Calculated properties

formula & space group & theory & result & measured \\
\hline
CO2 & Pa-3 & PET-OMat-S+D3(BJ) (machine-learned potential) & G$_{Hill}$ 2.01 GPa; polycrystalline Young's modulus (Hill) 5.48 GPa; second-order elastic constant C$_{11}$ 8.15 GPa; second-order elastic constant C$_{12}$ 5.81 GPa; second-order elastic constant C$_{44}$ 2.89 GPa; Poisson's ratio (Voigt–Reuss–Hill average) 0.361 & Young's modulus = 13.12 GPa (solid, 80 K), Poisson's ratio = 0.26 (80 K) \\
NbS$_5$Ta & #129 & PBEsol & G$_{Hill}$ 17.45 GPa; polycrystalline Young's modulus (Hill) 46.66 GPa; second-order elastic constant C$_{11}$ 82.40 GPa; second-order elastic constant C$_{12}$ 44.86 GPa; second-order elastic constant C$_{13}$ 33.71 GPa; second-order elastic constant C$_{33}$ 54.58 GPa & - \\
Ta5Co & P4/mmm & MACE-MPA-0 (machine-learned potential) & G$_{Hill}$ 44.08 GPa; polycrystalline Young's modulus (Hill) 123.4 GPa; second-order elastic constant C$_{11}$ 278.2 GPa; second-order elastic constant C$_{12}$ 204.9 GPa; second-order elastic constant C$_{13}$ 154.1 GPa; second-order elastic constant C$_{33}$ 273.2 GPa & - \\
ordered CaMgSi$_{0.5}$Ge$_{0.5}$ & #26 & MACE-MPA-0 (machine-learned potential) & G$_{Hill}$ 36.10 GPa; polycrystalline Young's modulus (Hill) 87.47 GPa; Poisson's ratio (Voigt–Reuss–Hill average) 0.211; longitudinal sound velocity v$_l$ (polycrystalline) 5.994 km s⁻¹; transverse acoustic velocity v$_T$ in polycrystalline form 3.626 km s⁻¹; elastic-constant Debye temperature T$_D$ 418.8 K & - \\
Ir$_3$O$_8$Sn & #71 & MACE-MPA-0 (machine-learned potential) & G$_{Hill}$ 79.04 GPa; polycrystalline Young's modulus (Hill) 211.6 GPa; Poisson's ratio (Voigt–Reuss–Hill average) 0.339; longitudinal sound velocity v$_l$ (polycrystalline) 5.725 km s⁻¹; transverse acoustic velocity v$_T$ in polycrystalline form 2.828 km s⁻¹; elastic-constant Debye temperature T$_D$ 418.4 K & - \\
Co$_5$NiSi$_6$ & #12 & MACE-MPA-0 (machine-learned potential) & G$_{Hill}$ 48.97 GPa; polycrystalline Young's modulus (Hill) 137.9 GPa; Poisson's ratio (Voigt–Reuss–Hill average) 0.408; longitudinal sound velocity v$_l$ (polycrystalline) 6.778 km s⁻¹; transverse acoustic velocity v$_T$ in polycrystalline form 2.674 km s⁻¹; elastic-constant Debye temperature T$_D$ 411.4 K & - \\
Ba3SnBr2 & Immm & PET-OMat-S (machine-learned potential) & G$_{Hill}$ 9.24 GPa; polycrystalline Young's modulus (Hill) 23.39 GPa; Poisson's ratio (Voigt–Reuss–Hill average) 0.266; longitudinal sound velocity v$_l$ (polycrystalline) 2.541 km s⁻¹; transverse acoustic velocity v$_T$ in polycrystalline form 1.433 km s⁻¹; elastic-constant Debye temperature T$_D$ 136.0 K & - \\
Ni$_3$V$_4$ & #191 & MACE-MPA-0 (machine-learned potential) & G$_{Hill}$ 83.64 GPa; polycrystalline Young's modulus (Hill) 215.8 GPa; second-order elastic constant C$_{11}$ 313.0 GPa; second-order elastic constant C$_{12}$ 122.2 GPa; second-order elastic constant C$_{13}$ 96.86 GPa; second-order elastic constant C$_{33}$ 289.1 GPa & - \\
ordered Mg$_{0.6}$Zn$_{0.4}$Se$_{0.4}$Te$_{0.6}$ & #44 & PBEsol & G$_{Hill}$ 15.47 GPa; polycrystalline Young's modulus (Hill) 41.70 GPa; Poisson's ratio (Voigt–Reuss–Hill average) 0.348; longitudinal sound velocity v$_l$ (polycrystalline) 3.906 km s⁻¹; transverse acoustic velocity v$_T$ in polycrystalline form 1.887 km s⁻¹ & - \\
Ni6Zn2N & P4/mmm & SevenNet-0 (machine-learned potential) & G$_{Hill}$ 56.36 GPa; polycrystalline Young's modulus (Hill) 153.9 GPa; second-order elastic constant C$_{11}$ 262.9 GPa; second-order elastic constant C$_{12}$ 155.1 GPa; second-order elastic constant C$_{13}$ 159.3 GPa; second-order elastic constant C$_{33}$ 241.7 GPa & - \\
Br$_4$HgIn & #2 & MACE-MPA-0+D3(BJ) (machine-learned potential) & G$_{Hill}$ 5.00 GPa; polycrystalline Young's modulus (Hill) 12.88 GPa; Poisson's ratio (Voigt–Reuss–Hill average) 0.288 & - \\
Ni$_3$PdS$_4$ & #215 & PET-OMat-S (machine-learned potential) & G$_{Hill}$ 23.57 GPa; polycrystalline Young's modulus (Hill) 60.98 GPa; second-order elastic constant C$_{11}$ 96.55 GPa; second-order elastic constant C$_{12}$ 25.71 GPa; second-order elastic constant C$_{44}$ 17.84 GPa; Poisson's ratio (Voigt–Reuss–Hill average) 0.294 & - \\